Within DFT-PBEsol, AlGaP2 (P3m1) (-2.4% biaxial strain parallel to (11-20)) is found to have a hole effective mass (harmonic mean over directions) of 0.332 mₑ. Within GFN1-xTB (tight binding), a sheet of MoS2 is found to have an average in-plane Young's modulus Y2D of 78.86 N/m. AlGa (R-3m) was studied in DFT (LDA), where its V/N equals 16.3 Å³ per atom. Within DFT-PBEsol, AsGaInN (P3m1) (+1.6% biaxial strain parallel to (0001)) (remark: doubtful) is found to have an energy relative to the unstrained structure of 2.582 meV/atom. Within SevenNet-0 (machine-learned potential), B4FeNi3 (Cm) (applied [010]–[001] shear of +1.5%) is found to have an energy relative to the unstrained structure of 0.441 meV/atom and a τ of 1.176 GPa. Within DFT-PBE, chalcopyrite silver aluminum selenide (+3% biaxial strain parallel to (110)) is found to have a minimum optical phonon frequency ω_min at the Γ point (imaginary modes negative) of 29.95 cm⁻¹. Ge3N8Si3 (R3) was studied in MACE-MPA-0+D3(BJ) (machine-learned potential), where its modulus of rigidity (Hill average) equals 119.0 GPa, its aggregate Young's modulus Y (VRH) equals 303.3 GPa, its c11 equals 410.1 GPa, its c12 equals 145.1 GPa, its c13 equals 116.0 GPa and its c33 equals 444.1 GPa. Within GW (G0W0@PBE), 2H-chromium diselenide (+2% biaxial strain parallel to (0001)) is found to have a computed lowest direct band-gap energy E_dir of 0.944 eV. When CrSe2 (1H (trigonal prismatic) monolayer, P63/mmc) is measured, the band gap is 0.75 eV (monolayer, film, nanostructure, scanning tunneling spectroscopy).